Calculated properties

monoclinic NbLaMg₂O₆ [C2/m] by GW (G0W0 from r2SCAN) => calculated smallest direct gap 4.700 eV
HgInBr4 [P-1] by HSE06+D3(BJ) => calculated smallest direct gap 3.405 eV, hole mass (harmonic mean over directions) 1.161 m_e
triclinic C₄H₅AsO₄S [P-1] by DD-RSH-CAM => calculated smallest direct gap 5.694 eV
trigonal RhCaO₆Br [P312], in the unit cell of SrRhO₆Br by revM11 => calculated smallest direct gap 7.521 eV
trigonal Mg₂GeS₄ [P-3m1], in the unit cell of Mg₂SiS₄ by DFT (PBEsol) => calculated smallest direct gap 1.687 eV
Pb5SnS3Te3 [P3m1], +2.4% uniaxial strain along [0001] by B3LYP => calculated smallest direct gap 1.413 eV
monoclinic Ti₂ZrBaO₇ [C2] by HSE06 hybrid DFT => calculated smallest direct gap 5.547 eV
chalcopyrite CuBSe₂ [I-42d], under biaxial strain of -4.5% in the (001) plane, other dimensions fixed by HSE06 hybrid DFT => calculated smallest direct gap 2.455 eV, median energy of the optical transitions 6.497 eV, energy relative to the unstrained cell 52.06 meV/atom, mean in-plane stress, positive in tension -12.09 GPa
Pb3SnS3Te [Amm2] by HSE06 hybrid DFT => calculated smallest direct gap 0.355 eV
CrInO4 [P-3m1] by HSE06 hybrid DFT => calculated smallest direct gap 3.300 eV, hole mass (harmonic mean over directions) 4.514 m_e
Zn2Cd2S2SeTe [Amm2] by DFT (PBEsol) => calculated smallest direct gap 0.549 eV
β-CuCNS [P6₃mc] by mTASK => calculated smallest direct gap 3.729 eV [measured: CuCNS (rhombohedral beta-CuCNS, R3m): smallest direct gap 3.84 eV (film, UV-vis absorption)]
C22H15Cl2O6P [P1] by rVV10 => calculated smallest direct gap 3.362 eV
hexagonal Zn₃S₂Se [P6₃mc], at p = 4 GPa by B3PW91 => calculated smallest direct gap 3.368 eV
tetragonal MgK₂Cl₂I₂ [I4/mmm], at p = 1.5 GPa by DFT (PBEsol) => calculated smallest direct gap 3.783 eV
tetragonal KRbN₆ [I422] by GW (G0W0 from r2SCAN) => calculated smallest direct gap 7.439 eV